DFT results

We ran PBE on hexagonal C2NbTa (space group P-6) and found that its lattice constant a is 5.299 Å, its lattice constant c is 6.022 Å, its density is 10.14 g/cm³, its mean distance to the nearest neighbour is 2.167 Å, its shortest distance from Ta to its first shell of neighbours is 2.144 Å and its longest distance from Ta to its first shell of neighbours is 2.205 Å. When tetragonal As2Ga3P (space group I-4m2) is calculated with LDA, the volume is 21.2 Å³ per atom. When rhombohedral In4SSe2Te (space group R3m) (biaxially strained by -1.5% in the (0001) plane) is calculated with PBE+D3(BJ), the lattice constant a is 4.013 Å, the lattice constant c is 50.39 Å, the density is 5.508 g/cm³, the mean distance to the nearest neighbour is 2.668 Å, the shortest distance from Se to its first shell of neighbours is 2.653 Å and the longest distance from Se to its first shell of neighbours is 2.660 Å. We ran PBEsol on tetragonal GaNbO7Sr3 (space group I4mm) (biaxially strained by -1% in the (001) plane) and found that its strain normal to the (001) plane is 1.270 %. When orthorhombic Ag5In (space group Pmm2) is calculated with PBEsol, the energy of formation is -0.01 eV per atom. When orthorhombic C2GeSi3 (space group Pmm2) (biaxially strained by -0.8% in the (010) plane) is calculated with PBEsol (remark: doubtful: the k-mesh, or the interpolation on it, may be too coarse), the energy relative to the unstrained cell is 1.646 meV/atom and the mean in-plane stress, positive in tension is -2.222 GPa. When a sheet of WMoSe4 (+1.2% uniaxial strain in its plane, at right angles to a shortest lattice vector) is calculated with LAK, the calculated band gap is 1.69 eV. When tetragonal Hf4N5Ti (space group I4/mmm) is calculated with PET-MAD-S 1.6 (machine-learned potential), the shear modulus (Hill average) is 131.6 GPa, the Young's modulus (Hill average) is 331.5 GPa, the elastic constant C11 is 402.6 GPa, the elastic constant C12 is 206.4 GPa, the elastic constant C13 is 96.71 GPa and the elastic constant C33 is 469.2 GPa. We ran rev-vdW-DF2 on tetragonal GaInS2 (space group I4/mcm) (input structure in space group I4/mcm) and found that its density is 4.468 g/cm³, its mean distance to the nearest neighbour is 2.509 Å, its lattice constant a is 7.757 Å, its lattice constant c is 6.144 Å and its shortest distance from Ga to another atom is 2.321 Å. We ran r2SCAN on monoclinic Al2B3N3P2 (space group Cm) (pressure: 5 GPa) and found that its hole mass (harmonic mean over directions) is 0.433 m_e. Measurements on unstrained Ge3N4 (Fd-3m) find a highest zone-centre phonon of 854 cm⁻¹ (polycrystal, Raman). When trigonal Ge3N4 (space group P31c) (biaxially strained by -0.5% in the (0001) plane) is calculated with LDA (remark: without LO-TO splitting), the top optical phonon is 902 cm⁻¹. When a 2D slab of CdCl4Zn is calculated with optB88-vdW, the electron affinity is 4.16 eV. We ran PBE+U+SOC on trigonal BrClCuLi (space group P3m1) and found that its lowest optical phonon at the zone centre (negative if imaginary) is 42.55 cm⁻¹. When trigonal MnP2V (space group P-3m1) is calculated with SevenNet-0 (machine-learned potential) (remark: doubtful: it relaxed to a cell whose proportions differ from the given one's by over 8%), the volume is 12.4 Å³ per atom. We ran PBE on rhombohedral MgO3Pb (space group R3c) (remark: doubtful) and found that its hole mass (harmonic mean over directions) is 1.974 m_e. We ran SevenNet-0+D3(BJ) (machine-learned potential) on tetragonal O6Pb2TiZr (space group P4/mmm) and found that its volume is 13.6 Å³ per atom.